DFT (PBE) run on Al1 As4 Ga1 In2 (space group #42) (remark: doubtful: the result may have an error that comes from the set-up or the analysis) finished: mean distance between the As site and its first-shell neighbors = 2.566 Å
DFT (PBEsol) run on Ca2 Hf1 O6 Zr1 (space group #123) finished: cell volume per atom = 13.6 A^3/atom
DFT (r2SCAN) run on Ba2 O6 Pb1 Ti1 (space group #38), +0.75% biaxial strain in the (001) plane finished: strain energy = 1.161 meV per atom, average in-plane stress (σxx + σyy)/2 (tensile > 0) = 1.958 GPa
PET-OMAD-S (machine-learned potential) run on Ru3 Ta1 Ti2 (space group #123) finished: GH = 89.50 GPa, aggregate Young's modulus Y (VRH) = 236.3 GPa, c11 = 338.8 GPa, c12 = 131.9 GPa, c13 = 173.3 GPa, c33 = 342.3 GPa
SevenNet-l3i5 (machine-learned potential) run on Ca1 Hf2 O6 Sr1 (space group #225) finished: cell volume per atom = 14.0 A^3/atom
mBJ run on Hg2Zn3S4Se (space group Imm2), +4.5% shear strain between [100] and [010] finished: electron band mass = 0.21 mₑ
DFT (r2SCAN) run on cubic NaTaO3 (space group #221) (remark: doubtful) finished: electron band mass = 0.42 mₑ
MACE-MPA-0 (machine-learned potential) run on ReTe2 (space group P63/mmc) (remark: doubtful: it includes the strain energy of another functional's geometry) finished: energy difference ΔE with respect to the R3m phase = -3.82 meV per atom
GFN1-xTB (tight binding) run on InN (space group F-43m), -1% biaxial strain in the (001) plane (remark: without LO-TO splitting) finished: highest phonon wavenumber at q = 0 (without LO–TO splitting) = 429 cm⁻¹ [experimental value: InN (F-43m): highest zone-centre phonon 457 cm⁻¹ (film, Raman scattering)]
PBE+U run on NiGaBO4 (space group Pnma) finished: a = 9.983 Å, cell parameter along the b axis = 5.878 Å, c = 4.460 Å
DFT (PBEsol) run on Mo1 Se8 V3 (space group #12), -1.6% biaxial strain in the (001) plane finished: a = 10.67 Å, cell parameter along the b axis = 6.469 Å, c = 6.270 Å, theoretical density = 6.760 g/cc, average nearest-neighbour interatomic distance = 2.446 Å, minimum first-shell distance around Se = 2.434 Å
DFT (PBE) run on As1 Bi1 Cs2 O4 (space group #5) finished: cell volume per atom = 24.7 A^3/atom
DFT (PBEsol) run on Ir3 Mn3 Sn2 (space group #99) finished: theoretical density = 13.75 g/cc, average nearest-neighbour interatomic distance = 2.660 Å, a = 3.956 Å, c = 7.555 Å, average nearest-neighbor distance at the 12-coordinate Ir site = 2.773 Å
GFN1-xTB (tight binding) run on As1 Ga8 P7 (space group #216), +2.25% biaxial strain in the (111) plane, other dimensions held finished: strain energy = 11.13 meV per atom, average in-plane stress (σxx + σyy)/2 (tensile > 0) = 3.317 GPa
SCAN run on Ag1 Co1 Sb4 (space group #14) finished: N(E) within ~0.4 eV of EF = 0.484 states/eV per atom
DFT (PBE) run on Cl6 Cs2 In1 Li1 (space group #123) finished: computed smallest direct gap = 1.227 eV
DFT (PBEsol) run on β-tridymite SiO2 (space group P63/mmc), +1.5% shear strain between [1-100] and [11-20] finished: computed smallest direct gap = 5.463 eV [experimental value: unstrained SiO2 (P42/mnm): optical gap 8.75 eV (single crystal, 290 K, optical absorption threshold)]
DFT (r2SCAN) run on Ga2InBAs4 (space group Pm), +1.2% biaxial strain in the (001) plane finished: strain energy = 3.247 meV per atom, average in-plane stress (σxx + σyy)/2 (tensile > 0) = 1.959 GPa
PW91 run on GeSe, sheet finished: E_vac − E_CBM = 3.46 eV
PBE0 run on SrMg2N2 (space group P-3m1), -1.2% biaxial strain in the (0001) plane finished: computed smallest direct gap = 3.510 eV
DFT (PBE) run on N4 Sc1 Ti3 (space group #221) finished: a = 4.311 Å, theoretical density = 5.069 g/cc, average nearest-neighbour interatomic distance = 2.155 Å
DFT (PBE) run on Na1 O6 Y1 Zr2 (space group #38), at 3 GPa finished: cell volume per atom = 13.9 A^3/atom
DFT (PBE) run on B31 MnP, +1.5% uniaxial strain along [010] finished: longest P–neighbour distance in the first coordination sphere = 2.645 Å, mean transverse strain ε_trans = -0.320 %
DFT (PBEsol) run on Fe1 La2 O6 Sc1 (space group #123), at 5 GPa (remark: doubtful) finished: net magnetization = 0.21 Bohr magnetons per atom
DFT (PBEsol) run on Ge5 N8 Si1 (space group #166), -2.4% biaxial strain in the (0001) plane finished: strain perpendicular to the (0001) plane = 0.760 %
DFT (PBE) run on Ca1 Cu3 O12 Os4 (space group #204) finished: computed VBM–CBM gap = 0.00 eV
DFT (LDA) run on S1 Se2 Sn2 Te1 (space group #156), at 4 GPa finished: cell volume per atom = 23.2 A^3/atom
PET-OMat-S (machine-learned potential) run on MnFePd3Ni3 (space group P-4m2), +1% biaxial strain in the (001) plane finished: strain energy = 1.600 meV per atom, average in-plane stress (σxx + σyy)/2 (tensile > 0) = 1.897 GPa
PET-OMat-S (machine-learned potential) run on In2Al2AsSb3 (space group Imm2) finished: formation energy from the elements = 0.04 eV per atom
DFT (PBEsol) run on Fe1 Ni2 O3 (space group #164) (remark: not the ground state) finished: formation energy from the elements = -0.65 eV per atom
DFT (PBEsol) run on 2H-SiC finished: hole effective mass mh* harmonically averaged over directions = 0.725 mₑ [experimental value: SiC (6H, P63mc): hole mass 1 m_e (single overall value)]
HSE06@PBE run on I2 S1 Sb2 Se1 (space group #31), +5.4% shear strain between [100] and [001] finished: computed VBM–CBM gap = 2.07 eV